* NbRh2Al3 in P4/mmm: r2SCAN lattice parameter along the a axis 2.950 Å, c-axis lattice parameter 9.896 Å, mass per unit volume 7.321 g cm⁻³, mean nearest-neighbour distance 2.612 Å
* LiYTe2 in P3m1: r2SCAN hole conductivity effective mass (directional harmonic mean) 0.384 m₀
* Li4AuCl3 in Pm-3m: r2SCAN formation energy per atom -1.56 eV/atom
* Cu2CdSiS4 in I-42m: PBEsol volume 18.6 Å³/atom; vs measured: Cu2CdSiS4 (Pmn21): volume 19.24 Å³/atom (diffraction)
* GaPSe4 in P-42c, under 0.5 GPa: PET-OMat-S+D3(BJ) (machine-learned potential) volume 26.3 Å³/atom
* YZn2 in Imma: SevenNet-0 (machine-learned potential) ΘD (elastic) 182.5 K
* ZnZr2N in R-3m: PBEsol bulk resistivity × MFP, directional mean 14.10 10⁻¹⁶ Ω m², ρλ perpendicular to the c-axis 13.00 10⁻¹⁶ Ω m², bulk resistivity × MFP, c direction 16.94 10⁻¹⁶ Ω m², ν_VRH 0.309, polycrystalline longitudinal elastic wave velocity vl 5.573 km/s, polycrystalline transverse sound velocity 2.931 km/s
* Sc3PtGa2Al3 in P-62m: N12 volume 17.2 Å³/atom
* AlLa2Y in P4mm: PBEsol B0 37 GPa
* ZrInSn2 in P4/mmm: PBEsol elastic stiffness constant C13 72.54 GPa, elastic stiffness constant C33 105.9 GPa, elastic stiffness constant C44 47.72 GPa, Drude plasma energy ħω_p averaged over directions 6.313 eV, ħω_p,ab 6.238 eV, c-axis unscreened plasma energy 6.460 eV
* RbYLuF7 in Amm2, constrained to the CsYLuF7 lattice: r2SCAN (remark: without LO-TO splitting) highest phonon wavenumber at q = 0 (without LO–TO splitting) 493 cm^-1
* CuAlTe2 in Pm, under 1.5 GPa: PET-OMAD-S+D3(BJ) (machine-learned potential) (remark: doubtful) lowest zone-center optical phonon frequency (negative if imaginary) 34.64 cm^-1
* MgTaRu2 in Fm-3m: r2SCAN lattice parameter along the a axis 6.220 Å, mass per unit volume 11.24 g cm⁻³, mean nearest-neighbour distance 2.693 Å
* Ba2Ag2S2Se in C2/m: AM05 electron band mass 0.26 m₀
* Sc2IrCu in Fm-3m, (110) plane strained biaxially by +0.8%: HSE06 (remark: without LO-TO splitting) highest phonon wavenumber at q = 0 (without LO–TO splitting) 273 cm^-1
* α-PbO2 in Pbcn, -0.5% uniaxial strain along [100]: PET-OMAD-S+D3(BJ) (machine-learned potential) ΔE vs. the undeformed cell 0.090 meV atom⁻¹, σ (uniaxial, tension positive) -0.420 GPa